DFT results

Q: What does SevenNet-0 (machine-learned potential) give for Ga3LuO6 [Cm]?
A: The formation enthalpy is -2.3 eV atom⁻¹.

Q: What does PET-OMat-S (machine-learned potential) give for Nb2S3Se [P3m1] (remark: doubtful: it includes the strain energy of another functional's geometry)?
A: The formation enthalpy is -1.0 eV atom⁻¹.

Q: What does LAK give for rock-salt SiC [Fm-3m] (remark: doubtful: it includes the strain energy of another functional's geometry)?
A: The formation enthalpy is 0.6 eV atom⁻¹.
In the lab, SiC (3C, F-43m) shows a formation enthalpy of -62.7 kJ/mol (298 K).

Task: estimate the PBE+D3(BJ) result for ordered Cd0.5Zn0.5Al2O4 [Cm] (remark: doubtful: it includes the strain energy of another functional's geometry).
Answer: formation enthalpy -2.4 eV atom⁻¹

Q: What does DFT-PBE give for YTaO4 [P-4m2] (remark: doubtful: it includes the strain energy of another functional's geometry)?
A: The formation enthalpy is -3.0 eV atom⁻¹.
Experimentally, YTaO4 (M' monoclinic, P2/c) has a formation enthalpy of -2067 kJ/mol (powder, 298 K, oxide melt solution calorimetry with literature oxide enthalpies).

Task: estimate the PBE+D4 result for BiSb [P63/mmc].
Answer: formation enthalpy 0.1 eV atom⁻¹

Task: estimate the optB88-vdW result for Ga2TeSe [R3m].
Answer: formation enthalpy -0.4 eV atom⁻¹

Task: estimate the DFT (r2SCAN) result for NaCaAsO4 [Pnma] (remark: doubtful: it includes the strain energy of another functional's geometry).
Answer: formation enthalpy -2.3 eV atom⁻¹